* Zn3IrZr4 (Pmmm): PET-MAD-S 1.6 (machine-learned potential) (remark: doubtful: it relaxed to a cell whose proportions differ from the given one's by over 8%) lowest ω_opt(Γ) (< 0 if imaginary) 34.32 cm⁻¹
* chalcopyrite AlCuSe2, under uniaxial strain of +0.5% in the [001] direction: SevenNet-l3i5 (machine-learned potential) cell volume per atom 22 A^3/atom; vs measured: unstrained AlCuSe2 (I-42d): volume 21.54 Å³/atom (diffraction)